DFT results

formula & symmetry & case & theory & remark & result & expt. \\
\hline
tetragonal Ti2Cd & No. 139 & - & r²SCAN+rVV10 & - & mean density of states in a window of roughly ±0.2 eV centred on EF 0.560 states/eV per atom; Fermi-surface average of vF 2.994 10⁵ m/s & - \\
TiMnPb & P63/mmc & - & rev-vdW-DF2 & doubtful & mean density of states in a window of roughly ±0.2 eV centred on EF 0.940 states/eV per atom; spin polarization near the Fermi level -13.89 %; highest spin moment of any atom 3.178 Bohr magnetons & - \\
NbRh3 & Pm-3m & -2% biaxial strain in the (111) plane & HSE06 hybrid DFT & - & mean density of states in a window of roughly ±0.2 eV centred on EF 0.350 states/eV per atom; Fermi-surface average of vF 7.129 10⁵ m/s; total energy per atom referenced to zero strain 24.55 meV/atom; mean biaxial stress (tension positive) -14.38 GPa & - \\
AuGeSb & P3m1 & on the lattice of AuGeAs & DFT (PBEsol) & - & mean density of states in a window of roughly ±0.2 eV centred on EF 0.368 states/eV per atom; Fermi-surface average of vF 12.23 10⁵ m/s & - \\
rhombohedral Ti2W3 & No. 166 & - & r²SCAN+rVV10 & - & mean density of states in a window of roughly ±0.2 eV centred on EF 1.064 states/eV per atom & - \\
Ni4SeTe3 & R3m & - & HISS & doubtful: it relaxed to a cell whose proportions differ from the given one's by over 8% & mean density of states in a window of roughly ±0.2 eV centred on EF 0.425 states/eV per atom & - \\
manganese aluminum boride MAB phase & - & +3% (001) biaxial strain & DFT-LDA & - & mean density of states in a window of roughly ±0.2 eV centred on EF 0.666 states/eV per atom; spin polarization near the Fermi level 10.87 %; highest spin moment of any atom 0.474 Bohr magnetons & unstrained Mn2AlB2 (Cmmm): ordered moment = 0.71 μB (for Mn, at 1.6 K, by neutron diffraction) \\
HfMo & Cmme & - & optPBE-vdW & - & mean density of states in a window of roughly ±0.2 eV centred on EF 1.086 states/eV per atom; Fermi-surface average of vF 3.740 10⁵ m/s & - \\